SevenNet-l3i5 (machine-learned potential) run on TiMoSi2 [Pmm2], Ge substituting for Si (next to 2 Mo, 6 Si and 4 Ti), 1 in 16 (remark: doubtful: it relaxed to a cell whose proportions differ from the given one's by over 8%) finished: energy of substitution = 0.3 eV
PET-OMat-S (machine-learned potential) run on monoclinic WMo₂Ni₂ [C2/m], (100) face, film thickness 7.9 Å finished: E_surf = 2.7 J m⁻²
PET-OMAD-S (machine-learned potential) run on hexagonal WMoS₂Se₂ [P-6m2], neutral sulfur interstitial, 24 atoms per supercell, pure elements as reference (remark: doubtful: it includes the strain energy of another functional's geometry) finished: formation enthalpy = 2.9 eV
DFT-HSE06 run on 4H-SiC, (10-10) face, d_slab = 10.7 Å, hydrogen termination finished: calculated direct band gap = 3.616 eV; vs experimental value: bulk SiC (3C, F-43m): smallest direct gap 6.0 eV (298 K)
WC run on orthorhombic YScAlInN₄ [Pmm2] finished: effective mass of electrons = 0.67 m₀
DFT-r2SCAN run on gamma-LiAlO₂ finished: effective mass of electrons = 0.48 m₀
DFT-PBEsol run on trigonal Co₂Pd [P-3m1], (11-20) face, film thickness 3.8 Å finished: calculated bandgap = 0.0 eV
DFT-PBE run on triclinic Ga₄Al₄Si₃GeO₂₀ [P1] finished: average distance between Si and its 4 nearest neighbours = 1.652 angstrom
PET-OMat-S (machine-learned potential) run on w-InN, (10-10) face, film thickness 9.3 Å finished: E_surf = 1.2 J m⁻²
DFT (LDA) run on VTeSe, two-dimensional (2D) nanosheet finished: lattice constant a = 3.375 angstrom, vertical distance between the top and bottom atoms = 3.290 angstrom
HSE03 run on AlBN₂, (11-20)-oriented film, ~7 Å thick ({110} of the parent cubic lattice), outermost Al replaced by Sc finished: calculated direct band gap = 2.177 eV
TPSS run on tetragonal RuAl₂ [I4/mmm], iron on the ruthenium site, doped at 1 in 9, biaxially strained by -0.5% in the (001) plane (remark: doubtful: it includes the strain energy of another functional's geometry) finished: energy of substitution = 1.0 eV
CHGNet 0.3.0 (machine-learned potential) run on CrVO4-type InPO₄ finished: average volume per atom = 13 Å³ per atom; vs experimental value: volume 11.75 Å³/atom (diffraction)
DFT-r2SCAN run on body-centered tetragonal ZnO, (110) face, film thickness 9.8 Å finished: avg. NN distance rNN = 1.898 angstrom, height difference between the highest and lowest nuclei in the film = 7.590 angstrom, minimum distance between any two atoms = 1.814 angstrom
PET-OMat-S+D3(BJ) (machine-learned potential) run on rhombohedral GaAlO₃ [R3c], germanium on the gallium site, 1/8 substitution finished: energy of substitution = 1.9 eV
PET-OMat-S (machine-learned potential) run on orthorhombic FeCu₅PtNi [Amm2] finished: formation energy from the elements = 0.0 eV per atom
PET-MAD-S 1.6 (machine-learned potential) run on WC-type NbN [P-6m2], (11-20) surface, 5.9 Å film finished: E_surf = 3.2 J m⁻²
RPBE run on Ag [Fm-3m], (111) surface, 7.2 Å film finished: E_surf = 0.6 J m⁻²; vs experimental value: Ag (Fm-3m): mean surface energy 1.14 J/m² (crystal-vapor)
DFT-PBE run on wurtzite GaP [P63mc], (10-10) surface, 13.4 Å film finished: conduction band minimum below the vacuum level = 3.9 eV; vs experimental value: GaP (cubic, F-43m): electron affinity 4 eV
DFT-PBE run on SnSiC2 [I-42d], (110) surface, 8.4 Å film finished: E_surf = 2.3 J m⁻²
DFT-PBEsol run on tetragonal ordered Mg₂Sn₀.₅Ge₀.₅ [P4/mmm], nitrogen on the germanium site, 1/4 substitution (remark: doubtful) finished: energy of substitution = 1.1 eV
DFT (LDA) run on α-PbO2-type SnO₂ finished: calculated direct band gap = 1.442 eV; vs experimental value: SnO2 (Pbcn): band gap 3.74 eV (film, optical transmission)
PBE+D3(BJ) run on trigonal ordered In₀.₂₅Ga₀.₇₅S [P3m1], neutral vacant sulfur site (site 4 of 4), 32 atoms per supercell, pure elements as reference finished: formation enthalpy = 1.9 eV
GFN1-xTB (tight binding) run on monoclinic SnGeSi₄ [Cm] finished: average volume per atom = 26 Å³ per atom
DFT-PBE run on monoclinic PdPtTe₂ [P2₁/m], (010) face, film thickness 8.0 Å finished: average DOS within approximately ±0.2 eV of the Fermi level = 0.415 states/eV per atom
rev-vdW-DF2 run on monoclinic SnGeBi₄Te₈ [C2/m], two-dimensional (2D) nanosheet, 1L finished: ionisation energy = 5.2 eV
vdW-DF-cx run on orthorhombic CaZnF₄ [Cmmm], (010) face, film thickness 3.5 Å finished: ionisation energy = 6.4 eV
DFT (LDA) run on CoNiSi4 [R-3m] finished: lattice constant a = 3.741 angstrom, c = 18.37 angstrom, mass per unit volume = 5.145 g/cc, avg. NN distance rNN = 2.273 angstrom, minimum distance between any two atoms = 2.258 angstrom
DFT-PBEsol run on orthorhombic WRuO₄ [Cmmm] finished: wavenumber of the lowest-lying optical phonon at the Brillouin zone centre (negative if imaginary) = 131.2 1/cm
PET-OMat-S (machine-learned potential) run on monoclinic PdPtGe [Pm] finished: formation energy from the elements = -0.5 eV per atom
DFT-PBE run on tetragonal CaFe₂PAs [I4mm], (100) face, film thickness 3.8 Å (remark: doubtful: it includes the strain energy of another functional's geometry) finished: E_surf = 1.6 J m⁻²
DFT-PBEsol run on VO₂(R), (001) face, film thickness 7.0 Å finished: work function = 4.7 eV; vs experimental value: VO2 (P21/c): work function 4.81 eV